r2SCAN+U+rVV10 predicts that CoHfCl6 (C2/c) has a magnetic moment of 0.00 μB/atom.
r2SCAN+U+rVV10 gives ordered MnBr0.5Cl1.5 (C2/m) a magnetic moment of 0.00 μB/atom.
DFT (r2SCAN) gives Ta3VO8 (Cm) a magnetic moment of 0.00 μB/atom.
r2SCAN+U gives Mo4O11 (Pc) a magnetic moment of 0.00 μB/atom.
r2SCAN+U+rVV10 gives CsWH2Cl8 (P-1) a magnetic moment of 0.00 μB/atom.
When UNiGa (P-62m) is measured, the saturation moment per atom is 0.433 μB (single crystal, along c). DFT (r2SCAN) gives UNiGa (P-62m) a magnetic moment of 0.00 μB/atom.
DFT (r2SCAN) gives Nb3VSe6 (P6322) a magnetic moment of 0.20 μB/atom.
r2SCAN+rVV10 predicts that C7H11MnN2O4P (P21) has a magnetic moment of 0.00 μB/atom.
r2SCAN+U+rVV10 predicts that Ag3NiCl8 (C2/m) has a magnetic moment of 0.00 μB/atom.
DFT (r2SCAN) gives SrTiVO5 (C2/c) a magnetic moment of 0.12 μB/atom.
r2SCAN+rVV10 predicts that BaSr3Cu2 (C2/m) has a magnetic moment of 0.05 μB/atom.
r2SCAN+U predicts that Sr2La2Cr3MoO12 (C2/m) has a magnetic moment of 0.10 μB/atom.
DFT (r2SCAN) predicts that Co12P7 (P-6) has a magnetic moment of 0.00 μB/atom.
r2SCAN+U predicts that Ca2CrNbO6 (P21/c) has a magnetic moment of 0.00 μB/atom.
r2SCAN+rVV10 predicts that Cs2CrCl4 (I4/mmm) has a magnetic moment of 0.57 μB/atom.
r2SCAN+rVV10 predicts that Ba2AuAl (R3m) has a magnetic moment of 0.16 μB/atom.
Experiment gives MnSc2Se4 (Fd-3m) a saturation moment per atom of 0.6786 μB (single crystal, in a saturating field, 0.5 K, pulsed-field magnetization to 23 T). DFT (r2SCAN) gives spinel MnSc2Se4 a magnetic moment of 0.00 μB/atom.
DFT (r2SCAN) predicts that ZrCoIrIn (F-43m) has a magnetic moment of 0.00 μB/atom.
DFT (r2SCAN) predicts that NiPt4 (I4/m) has a magnetic moment of 0.50 μB/atom.
DFT (r2SCAN) gives Cu4NiGe2S7 (C2) a magnetic moment of 0.00 μB/atom.
DFT (r2SCAN) gives Sr4Mn3Ge3O15 (P63/m) a magnetic moment of 0.44 μB/atom.
r2SCAN+rVV10 predicts that TaMoS4 (Cm) has a magnetic moment of 0.00 μB/atom.
r2SCAN+U predicts that Cu2NiO3 (Pmmn) has a magnetic moment of 0.00 μB/atom.
r2SCAN+U gives Mo2O3 (R-3c) a magnetic moment of 0.00 μB/atom.